Crystal & Symmetry & System & Method & Remark & Result & experiment \\
\hline
trigonal Te & P3$_1$21 & +2% equibiaxial strain in (0001) & PET-MAD-S 1.6+D3(BJ) (machine-learned potential) & - & minimum optical phonon frequency ω$_{min}$ at the Γ point (imaginary modes negative) 87.45 cm^-1 & - \\
Na$_4$MgTe$_2$Cl$_2$ & I4/mmm & -2.25% [110] uniaxial strain & HSE & doubtful: the step to a band edge, which was taken from another method's bands, may not hold here & computed bandgap energy 1.33 eV & - \\
hexagonal CsCdBr$_3$ & - & -1% [11$\bar{2}$0] uniaxial strain & HSE06@PBE & - & computed bandgap energy 3.95 eV & unstrained CsCdBr3 (P63/mmc): optical gap 4.1 eV (experimental value quoted from earlier work) \\
Si3CO8 & C2 & - & GGA-PBEsol & - & hole effective mass (harmonic mean over directions) 2.240 m₀ & - \\
SnTiSe4 & P-3m1 & - & r²SCAN & - & density of states N(E) averaged over approximately E$_F$ ± 0.4 eV 0.182 states/eV per atom & - \\
BiZn4KO3 & P-6m2, hexagonal & - & GGA-PBE & - & ρ 5.301 g cm⁻³; average nearest-neighbor distance 2.169 Å; lattice parameter along the a axis 6.547 Å; c-axis lattice parameter 4.705 Å; ⟨d$_{NN}$⟩ (Bi site, 6-fold coordination) 2.912 Å & - \\
ScCuZn & Cmcm & - & GGA-PBEsol & - & average volume per atom 15.7 Å³/atom & - \\
NiTe & - & nanosheet & GGA-PBE & - & density of states N(E) averaged over approximately E$_F$ ± 0.2 eV 1.121 states/eV per atom & - \\